LDA run on zirconium titanium sulfide ZrTiS4 (C2/m) finished: calculated electronic band gap = 0.20 eV
r2SCAN run on Ge5Se7 (C2/m) finished: calculated electronic band gap = 0.00 eV
rVV10 run on C26H18N4Ni (Cmc2_1) finished: calculated electronic band gap = 1.30 eV
HSE06+D3 run on C2HgN2 (I-42d), applied [110]–[001] shear of +4.5% finished: calculated electronic band gap = 6.26 eV
r²SCAN+rVV10 run on W-Ag compound WAg3 (Pm-3m) finished: calculated electronic band gap = 0.00 eV
HSEsol run on Fe-Al compound Fe5Al3 (Im-3m), (001) in-plane biaxial strain of +1% finished: calculated electronic band gap = 0.00 eV
HSE06 run on lanthanum nickel aluminum germanide La2NiAl4Ge2 (I4/mmm) finished: calculated electronic band gap = 0.00 eV
HSE06+D3 run on alpha-CO (P213), -3.6% uniaxial strain along [001], other dimensions held (remark: doubtful: the cells may differ in a second way, such as a distortion that only some of them made, so their differences needn't come from the stated change) finished: calculated electronic band gap = 7.81 eV
HSE06 run on strontium nickel oxide SrNiO2 (Cmcm), lattice fixed to that of SrZnO2 (remark: doubtful) finished: calculated electronic band gap = 1.37 eV
HSE06 run on tungsten aluminum carbide W5Al2C3 (R-3m) finished: calculated electronic band gap = 0.00 eV
PBEsol run on ZnP2 (R3m), +1% biaxial strain in the (11-20) plane finished: calculated electronic band gap = 0.00 eV [experimental value: unstrained ZnP2 (β): band gap = 1.6 eV (single crystal, direct, forbidden transition, E perpendicular to c, optical absorption)]
HSE06 run on Ag-In compound Ag13In3 (Amm2), -1% [100] uniaxial strain finished: calculated electronic band gap = 0.00 eV
r2SCAN run on Mn-Pt-Cu compound MnPtCu2 (P4/mmm), under an applied pressure of 7.5 GPa finished: calculated electronic band gap = 0.00 eV
WC run on Ti-Fe-Rh compound Ti4FeRh (P4/mmm) finished: calculated electronic band gap = 0.00 eV
DD-r²SCANH run on low cristobalite (SiO2) finished: calculated electronic band gap = 10.50 eV [experimental value: SiO2 (phase not stated): band gap = 9.0 eV (300 K)]
vdW-DF-C09 run on SnF3Br (Pmmn) finished: calculated electronic band gap = 1.88 eV
HSE06 run on vacancy-ordered double perovskite Cs2TeBr6 (Fm-3m), -0.75% uniaxial strain along [001] finished: calculated electronic band gap = 2.81 eV [experimental value: unstrained Cs2TeBr6 (Fm-3m): optical gap = 2.68 eV (powder, UV-visible absorption)]
HSE06 run on chalcopyrite CuInTe2, +2% (001) biaxial strain, out-of-plane dimension fixed finished: calculated electronic band gap = 0.90 eV [experimental value: unstrained CuInTe2 (chalcopyrite, I-42d): band gap = 0.95 eV (298 K)]
HSE06 run on AgAlSiTe4 (I-4), +1.6% uniaxial strain along [001] finished: calculated electronic band gap = 1.96 eV
HSE06+D3 run on C28H30O2S2 (P-1) finished: calculated electronic band gap = 1.59 eV
HSE06 run on MnAs2O6 (P-31m), 120° spin spiral finished: calculated electronic band gap = 3.15 eV
r²SCAN+D3(BJ)-ATM run on CO2 (Pbcn), at 8 GPa finished: calculated electronic band gap = 7.64 eV
HSE06 run on CdAl2O4 (Imma), +1.5% biaxial strain in the (001) plane finished: calculated electronic band gap = 3.71 eV
GW (G0W0 from PBE) run on CaAgAuSiTe3Se (P1) finished: calculated electronic band gap = 1.86 eV
LDA run on C6H6INO (P2_1) finished: calculated electronic band gap = 3.34 eV
r²SCAN+rVV10 run on ZrSn2PtS8 (P3m1), +3% uniaxial strain along [1-100] finished: calculated electronic band gap = 0.82 eV
OFR2 run on copper indium bismuth antimonide Cu6In2BiSb (P-6m2) finished: calculated electronic band gap = 0.00 eV
GW (G0W0 from PBE) run on hafnium zirconium oxide Hf3ZrO8 (P-4m2) finished: calculated electronic band gap = 6.06 eV
PBEsol run on cobalt nickel germanide CoNi3Ge2 (P3m1) finished: calculated electronic band gap = 0.00 eV
rev-vdW-DF2 run on Pb2Ge3Se5 (R-3m) (remark: doubtful: the gap is so narrow that the bands may be crossed or inverted) finished: calculated electronic band gap = 0.04 eV
PBEsol run on indium gallium aluminum phosphide In4Ga3AlP8 (P-4m2) finished: calculated electronic band gap = 1.07 eV
PBEsol run on barium calcium copper oxide BaCaCu4O6 (P2_1/m), lattice fixed to that of CaPbCu4O6 finished: calculated electronic band gap = 0.00 eV